Calculated properties

Q: What does TASK give for B8 BaO ((11-20)-plane biaxial strain: -2.4%, cell clamped out of plane)?
A: The median optical transition energy is 9.932 eV.

Q: What does SOGGA give for orthorhombic F4 Hg1 Sr1 (No. 63)?
A: The electron effective mass is 0.48 m₀.

Task: estimate the SevenNet-l3i5 (machine-learned potential) result for trigonal Ba3 Br14 Sr1 Zn3 (No. 157).
Answer: volume 32 Å³/atom

Task: estimate the DFT-PBEsol result for orthorhombic Cu2ZnSiS4.
Answer: median optical transition energy 5.388 eV

Q: What does r2SCAN+rVV10 give for orthorhombic La1 Ni4 Si4 Y1 (No. 65)?
A: The average DOS within approximately ±0.2 eV of the Fermi level is 0.652 states/eV per atom.

Experimentally, unstrained CaSnO3 (R-3) has a band gap of 4.4 eV (powder, optical absorption).
Q: What does M08-SO give for ilmenite-type CaSnO3 (+0.75% shear deformation between [1-100] and [11-20])?
A: The computed band gap is 7.4 eV.

Experimentally, HfS2 (P-3m1) has a bulk modulus of 31.9 GPa.
Q: What does optB88-vdW give for 1T-HfS2?
A: The bulk modulus B is 41 GPa.

Task: estimate the N12 result for monoclinic C16H24F4CuN2 (No. 5) (remark: doubtful).
Answer: hole conductivity effective mass (directional harmonic mean) 8.060 m₀